First-principles data

In the lab, undoped Bi2Se2Te (alloy, R-3m) shows a band gap of 0.25 eV (ARPES at 10-80 K). We ran HSE06+D3(BJ) on O at the Se position (O_Se) in skippenite (Bi2Se2Te) (R-3m, #166) (substituted fraction x = 1/14) and found that its calculated largest gap near E_F is 1.297 eV and its calculated HOMO-LUMO gap is 1.297 eV.
When Tl substituting for Al in MgTiIrAl (F-43m) (12.5% Tl) is calculated with PBEsol, the calculated largest gap near E_F is 0.832 eV and the calculated HOMO-LUMO gap is 0.832 eV.
When Cd at the Tl position (Cd_Tl) (6-fold site) in MoTl2O4 (C2, #5) (substituted fraction x = 1/8) is calculated with BEEF-vdW, the calculated largest gap near E_F is 2.244 eV and the calculated HOMO-LUMO gap is 0.000 eV.
When In at the Ga position (In_Ga) (next to 1 As and 3 P) in Ga3P2As (P63mc, #186) (substituted fraction x = 1/24) is calculated with PBEsol, the calculated largest gap near E_F is 0.887 eV and the calculated HOMO-LUMO gap is 0.887 eV.
When In substituting for Tl in CaTl2O4 (Cmcm) (1 in 12) is calculated with GW (G0W0@r²SCAN), the calculated largest gap near E_F is 0.908 eV and the calculated HOMO-LUMO gap is 0.908 eV.
We ran HSE06 on Lu at the Sn position (Lu_Sn) in stannite SnHgCu2Te4 (substituted fraction x = 1/4) and found that its calculated largest gap near E_F is 0.491 eV and its calculated HOMO-LUMO gap is 0.000 eV.
We ran rev-vdW-DF2 on Pb at the Al position (Pb_Al) in AlZn2LiO4 (I-42m, #121) (substituted fraction x = 1/5) and found that its calculated largest gap near E_F is 1.311 eV and its calculated HOMO-LUMO gap is 0.000 eV.
When Se at the O position (Se_O) (site 3 of 3) in InNa3P2O8 (C2/m, #12) (substituted fraction x = 1/24) is calculated with evGW@r²SCAN, the calculated largest gap near E_F is 6.522 eV and the calculated HOMO-LUMO gap is 6.522 eV.
When KCrS2O8 (P-3) is calculated with r2SCAN, the calculated largest gap near E_F is 3.144 eV and the calculated HOMO-LUMO gap is 3.144 eV.
When Sr4Ba3O7 (Immm, #71) is calculated with r²SCAN-L, the calculated largest gap near E_F is 2.611 eV and the calculated HOMO-LUMO gap is 2.611 eV.
When a neutral Se interstitial in Al2Se5 (C2/m) (35-atom cell) is calculated with PBEsol+D3, the calculated largest gap near E_F is 0.681 eV and the calculated HOMO-LUMO gap is 0.681 eV.
When P at the Se position (P_Se) in a sheet of PtHfS3Se (doped with 25% phosphorus) is calculated with HSE06, the calculated largest gap near E_F is 1.426 eV, the calculated HOMO-LUMO gap is 1.426 eV, the total spin magnetic moment of the cell is 1 Bohr magnetons and the highest spin magnetic moment among all atomic sites is 0.419 Bohr magnetons.
We ran HSE06 on a neutral O-site vacancy (V_O) (next to 2 Fe) in Fe2MgBa3O9 (P-3m1, #164) (periodic cell with 30 atoms) and found that its calculated largest gap near E_F is 1.116 eV, its calculated HOMO-LUMO gap is 1.116 eV, its total spin magnetic moment of the cell is 0.000 Bohr magnetons and its highest spin magnetic moment among all atomic sites is 3.344 Bohr magnetons.
When a neutral Ag-site vacancy (V_Ag) in AgRb5O2Te (P4/mmm, #123) (periodic cell with 36 atoms) is calculated with HSE06 (remark: doubtful), the calculated largest gap near E_F is 0.802 eV.
Experiment gives undoped MnP4 (monoclinic 8-layer (8L), C2/c) a band gap of 0.28 eV (single crystal, thermal gap, twice the resistivity activation energy, resistivity vs temperature). We ran PBEsol on As at the P position (As_P) (site 8 of 8) in gamma-MnP4 (substituted fraction x = 1/32) and found that its calculated largest gap near E_F is 0.540 eV and its calculated HOMO-LUMO gap is 0.540 eV.
We ran rev-vdW-DF2 on Cl at the S position (Cl_S) in W2STe3 (Pmn21, #31) (substituted fraction x = 1/4) and found that its calculated largest gap near E_F is 0.433 eV and its calculated HOMO-LUMO gap is 0.000 eV.